- (101) CaCu4Zn2 surface [I4/mmm], 11.7 Å film: WC computed VBM–CBM gap 0.00 eV
- Ta4CrRh [P2/m]: DFT-HSE06 computed VBM–CBM gap 0.00 eV
- Ag2CdSiSeTe3 [P1]: PBE0 computed VBM–CBM gap 1.58 eV
- (100) Sc2AlN3 surface [P21/m], 10.6 Å film: DFT-r2SCAN computed VBM–CBM gap 0.00 eV
- BaSr2Cu3As3 [R32]: DFT-HSE06 (remark: doubtful) computed VBM–CBM gap 0.21 eV
- (110) Sn4BiTe5 surface [I4/m], 21.1 Å film: DFT-r2SCAN computed VBM–CBM gap 0.00 eV
- (11-20) Zr3C surface [R-3m], 6.5 Å film: DFT-HSE06 computed VBM–CBM gap 0.00 eV
- (0001) MoPt3Pd3 surface [P63/m], 11.2 Å film: vdW-DF3-opt2 computed VBM–CBM gap 0.00 eV
- SrZnAsF, (100) film, about 8 Å thick, with P for the outermost As: DFT-HSE06 computed VBM–CBM gap 1.83 eV
- Na4Cd4AsP3 [P-43m]: DFT (LDA) (remark: doubtful: so small a gap may close between the k-points) computed VBM–CBM gap 0.05 eV
- (001) Ru5AuGa6 surface [Immm], 6.4 Å film: DFT-HSE06 computed VBM–CBM gap 0.00 eV
- PtSbSe [Pmn21]: DFT-HSE06 computed VBM–CBM gap 0.00 eV
- Sr3SiO [Pnma]: rMS-RPBEl computed VBM–CBM gap 0.59 eV [measured: band gap = 0.84 eV (powder, diffuse reflectance)]
- (010) Cd2HgTe3 surface [Imm2], 20.7 Å film: DFT-HSE06 computed VBM–CBM gap 1.31 eV
- CaPtAl2 [R3m]: DFT-HSE06 computed VBM–CBM gap 0.00 eV
- YPt5Al2 [I4/mmm]: optB88-vdW computed VBM–CBM gap 0.00 eV